With DFT (PBE), we obtain for CuAl2 (P4/mmm, no. 123) an atomic volume of 16.3 Å^3/atom. Experiment gives CuAl2 (I4/mcm) a volume of 14.96 Å³/atom (diffraction).
With PBEsol+D3(BJ), we obtain for ordered Ga0.5Al0.5P (Cm, no. 8) (ε = +2.4% along [010], all other strain components zero) (remark: doubtful) a me* of 0.33 m0.
With optB88-vdW, we obtain for TiS2 (P-3m1, no. 164) an electronic density of states near the Fermi level (within about 0.2 eV) of 0.139 states/eV per atom, a G_Hill of 30.78 GPa, a VRH Young's modulus of 75.17 GPa, an elastic constant C11 of 146.7 GPa, an elastic constant C12 of 32.56 GPa and an elastic constant C13 of 14.81 GPa.
With DFT-LDA, we obtain for ordered W0.5Mo0.5SeTe (P-6m2, no. 187) (remark: without LO-TO splitting) a highest phonon wavenumber at q = 0 (without LO–TO splitting) of 337 cm⁻¹.
Calculations on CrZrN2 (P4/mmm, no. 123) (with the lattice vectors of ZrTiN2) with DFT (PBEsol) yield a net spin moment of 0.72 μ_B/atom.
Calculations on SnZnHgS4 (I-4, no. 82) (ε = -4.5% along [110], all other strain components zero) with DFT (PBEsol) yield an elastic strain energy of 9.619 meV atom⁻¹ and an axial stress under uniaxial loading (tensile positive) of -2.868 GPa.
Calculations on a sheet of SnAsSe3 (+4.8% uniaxial strain in its plane, at right angles to a shortest lattice vector, other dimensions held) with DFT (PBEsol) yield an ionization potential (IP) of 5.35 eV.
With GFN1-xTB (tight binding), we obtain for 27R-SiC (ε_biax = +2% in the (0001) plane) a directionally averaged hole effective mass (harmonic mean) of 0.762 m0, an elastic strain energy of 13.36 meV atom⁻¹ and a direction-averaged in-plane stress σip (positive for tension) of 9.162 GPa. Experimentally, unstrained SiC (alpha, wurtzite, P63mc) has a hole mass of 1 m_e (300 K).
With PW91, we obtain for cubic perovskite TiPbO3 (relaxed from Pmmm) an E_f of -2.32 eV atom⁻¹. As measured, TiPbO3 (P4mm) has a formation enthalpy of -1194 kJ/mol (298 K, Kubaschewski's thermochemical tables).
With DFT (PBEsol), we obtain for epsilon-FeSi a lattice constant a of 4.406 angstrom, a ρ of 6.518 g/cm^3, an average nearest-neighbour interatomic distance of 2.260 angstrom and a minimum distance from Fe to any other atom of 2.260 angstrom. Experiment gives FeSi (P213) a = 4.49 Å (cubic) and a density of 6.09 g/cm³ (cubic).
Calculations on β-PbO2 (P42/mnm, no. 136) with MACE-MPA-0 (machine-learned potential) (remark: without LO-TO splitting) yield a highest phonon wavenumber at q = 0 (without LO–TO splitting) of 600 cm⁻¹. Experimentally, it has a highest zone-centre phonon of 653 cm⁻¹ (Raman).
Calculations on Zn (Fmmm, no. 69) with DFT (PBEsol) yield an electronic density of states near the Fermi level (within about 0.2 eV) of 0.239 states/eV per atom.
With rigid-ion Morse (force field), we obtain for alpha-quartz GeO2 (P3221) a G_Hill of 21.42 GPa, a VRH Young's modulus of 37.31 GPa, an elastic constant C11 of 49.60 GPa, an elastic constant C12 of -11.03 GPa, an elastic constant C13 of -6.17 GPa and an elastic constant C33 of 36.95 GPa. When it is measured, the C11 is 64 GPa (single crystal, Brillouin scattering), the C12 is 25.1 GPa (single crystal, Brillouin scattering), the C13 is 32 GPa (single crystal, Brillouin scattering) and the C33 is 118 GPa (single crystal, Brillouin scattering). When GeO2 (amorphous) is measured, the shear modulus is 18 GPa and the Young's modulus is 43 GPa.
Calculations on ordered In0.5Al0.5P0.5Sb0.5 (Pmm2, no. 25) (ε_biax = +1.5% in the (010) plane) with SevenNet-l3i5+D3(BJ) (machine-learned potential) yield an elastic strain energy of 4.318 meV atom⁻¹ and a direction-averaged in-plane stress σip (positive for tension) of 1.695 GPa.
Calculations on Y3ScHg4 (Im-3m) with DFT (PBE) yield a softest optical mode frequency at q = 0 (negative if unstable) of 18.64 cm⁻¹.
Calculations on Na3Sb (Pmm2, no. 25) (under 1 GPa pressure) with r2SCAN meta-GGA yield a lattice constant a of 3.386 angstrom, a unit-cell parameter b of 5.352 angstrom, a cell length c of 5.944 angstrom, a ρ of 2.940 g/cm^3, an average nearest-neighbour interatomic distance of 3.220 angstrom and a minimum first-shell distance around Sb of 3.183 angstrom. Experiment gives Na3Sb (hexagonal, P63/mmc) at ambient pressure a density of 2.67 g/cm³ (calculated density).
Calculations on an ultrathin sheet of ordered InSe0.5S0.5 with DFT (PBE) yield a lattice constant a of 3.988 angstrom, an average nearest-neighbour interatomic distance of 2.611 angstrom, a vertical height h between the lowest and highest atoms of 5.274 angstrom, a minimum first-shell distance around S of 2.567 angstrom and a longest S–neighbour distance in the first coordination sphere of 2.567 angstrom.
Calculations on In4Cu7Pd (P-3m1, no. 164) with r2SCAN meta-GGA yield an electronic density of states near the Fermi level (within about 0.4 eV) of 0.218 states/eV per atom.
With DFT (PBEsol), we obtain for ordered ZnS0.75Te0.25 (Cm, no. 8) an atomic volume of 21.2 Å^3/atom.
Calculations on ordered Cd0.75Hg0.25S (Cm, no. 8) with PET-OMat-S+D3(BJ) (machine-learned potential) yield an atomic volume of 25.4 Å^3/atom.
With vdW-DF-cx, we obtain for PbGeO2 (Cm, no. 8) an E_f of -1.21 eV atom⁻¹.
Calculations on VTiO4 (I-4m2, no. 119) with PW91 yield an electronic density of states near the Fermi level (within about 0.2 eV) of 0.554 states/eV per atom, a spin polarization near the Fermi level of 95.02 % and a largest single-site spin moment (m_max) of 0.943 Bohr magnetons.
Calculations on L21 Co2MnGe with DFT (PBEsol) yield an incompressibility of 226 GPa.
Calculations on a sheet of ZrTe2 (-0.5% uniaxial strain along a shortest lattice vector) with DFT (PBEsol) yield an electronic density of states near the Fermi level (within about 0.2 eV) of 0.344 states/eV per atom, an elastic strain energy of 0.224 meV atom⁻¹ and a 2D uniaxial stress σ (positive in tension) of -0.255 N/m.